crystal, space group, case, theory, remark, result, experiment
Ag3Cu3Sn2, "Amm2, #38", "uniaxial [010] strain of +1%, laterally clamped", DFT-PBE, -, mean distance to the nearest neighbour 2.752 Å; shortest distance from Sn to its first shell of neighbours 2.762 Å; longest distance from Sn to its first shell of neighbours 3.299 Å, -
AuBiO2, "P3m1, #156", -, DFT-PBEsol, -, lattice constant a 3.989 Å; lattice constant c 5.027 Å; density 10.50 g/cm³; mean distance to the nearest neighbour 2.221 Å, -
ZnZrI6, "R3, #146", +1.5% [11-20]/[1-100] shear strain, DFT (LDA), -, hole mass (harmonic mean over directions) 0.497 m_e; energy relative to the unstrained cell 0.282 meV/atom; shear stress 0.178 GPa, -
hexagonal LiO, P63/mmc, "+1% uniaxial strain along [11-20], other dimensions held", DFT-PBEsol, -, "energy relative to the unstrained cell 0.206 meV/atom; uniaxial stress, positive in tension 1.687 GPa", -
PbSe, -, "free-standing 2D crystal, biaxial in-plane strain ε = -2%", LAK, -, ionization energy 4.2 eV, -
Ta2O5, "Cm, #8", +3% [100]/[010] shear strain, DFT-PBEsol, -, electron effective mass 2.37 electron masses, -
SnHfS4, "P3m1, #156", -, rVV10, -, calculated smallest direct gap 1.528 eV, -
NiAgCu4Al2, "R3m, #160", -, PET-OMat-S (machine-learned potential), -, lowest optical phonon at the zone centre (negative if imaginary) 67.74 cm⁻¹, -
TlSrWNbO6, "F-43m, #216", -, TPSS, doubtful: it includes the strain energy of another functional's geometry, formation energy -2.2 eV per atom, -
CsPbBr2I, "P4/mmm, #123", "(100) biaxial strain, ε = +0.8%", PET-OMat-S (machine-learned potential), -, lowest optical phonon at the zone centre (negative if imaginary) -27.39 cm⁻¹, -
SrSc2HfO6, "R32, #155", -, DFT-PBEsol, -, volume 12 Å³ per atom, -
AgPO3, "Fd-3m, #227", -, DFT-r2SCAN, -, Poisson's ratio (Hill average) 0.307; longitudinal speed of sound in a polycrystal 7.608 km/s; transverse speed of sound in a polycrystal 4.016 km/s; elastic Debye temperature 627.4 K, -
scheelite HfGeO4, -, -, revPBE, doubtful, hole mass (harmonic mean over directions) 1.500 m_e, -
HfMn6Sn6, "P6/mmm, #191", "(0001) biaxial strain, ε = -0.75%", DFT-PBE, -, "density of states within about 0.4 eV of the Fermi level 0.540 states/eV per atom; spin polarisation near the Fermi level -4.25 %; largest spin moment on one atom 2.335 μB; energy relative to the unstrained cell 1.840 meV/atom; mean in-plane stress, positive in tension -2.175 GPa", "unstrained HfMn6Sn6 (P6/mmm): ordered moment = 2.18 μB (powder, for Mn, 2 K, neutron diffraction)"
PtSn2, "Fm-3m, #225", in the PtAl2 lattice, PET-MAD-S 1.6 (machine-learned potential), without LO-TO splitting, highest zone-center phonon 239 cm⁻¹, -
Li2Pt4BiAsO8, "P4mm, #99", -, SevenNet-0 (machine-learned potential), -, bulk modulus 74 GPa, -
MgSnO2, "Imma, #74", "uniaxial [010] strain of -3.6%, laterally clamped", HSE06@PBE, -, calculated band gap 2.1 eV, -
MgZnF4, Cmmm, -, DFT-PBE, -, formation energy -2.9 eV per atom, -
HfSi, Cmmm, -, DFT-PBEsol, without LO-TO splitting, highest zone-center phonon 318 cm⁻¹, -
SnSi3Ge4, Pmm2, -, GFN1-xTB (tight binding), -, volume 24 Å³ per atom, -
Pb3S2Se, "P-3m1, #164", "(0001) biaxial strain, ε = -3%", DFT-HSE06, doubtful: the gap is so narrow that the bands may be crossed or inverted, calculated smallest direct gap 0.546 eV, -
CuPt-ordered GaAlAs2, "R3m, #160", under an applied pressure of 1 GPa, DFT-r2SCAN, without LO-TO splitting, highest zone-center phonon 369 cm⁻¹, -
Ni3Sb, "Pm-3m, #221", -, CHGNet 0.3.0 (machine-learned potential), -, shear modulus (Hill average) 37.94 GPa; Young's modulus (Hill average) 106.9 GPa; elastic constant C11 236.9 GPa; elastic constant C12 175.2 GPa; elastic constant C44 43.53 GPa; Poisson's ratio (Hill average) 0.409, -
NiAs-type PtSb, P63/mmc, -, DFT-PBEsol, -, density of states within about 0.2 eV of the Fermi level 0.457 states/eV per atom; mean Fermi velocity 7.564 10⁵ m/s; melting point 1233 K, melting point = 1319 K (incongruent)